## HgWI₆ in P1̄, triclinic
r2SCAN+rVV10 results
computed minimum direct band gap: 0.15 eV

## AlSiCN in P3m1
r²SCAN results
ΔHf: -0.93 eV per atom

## BeSi(AsO₄)₂ in P4̄, tetragonal
r²SCAN results
B0: 31 GPa

## (112̄2) LaCoNiIr₃ surface in P6̄m2, hexagonal
r²SCAN results
E_vac − EF: 4.19 eV

## Ca4MgCo in F-43m, (331) surface, no spin
GGA-PBEsol results
surface formation energy: 0.67 J/m²

## MgV₄Pd₂ in I4/mmm, tetragonal
r2SCAN+rVV10 results
B0: 144 GPa

## CuS2 in Pa-3
r2SCAN+rVV10 results
B0: 92 GPa
lab value: bulk modulus = 99 GPa (powder, synchrotron X-ray diffraction in a diamond anvil cell to 29.6 GPa)

## YTi₄N₅ in P1̄, triclinic
r²SCAN results
computed bandgap: 0.00 eV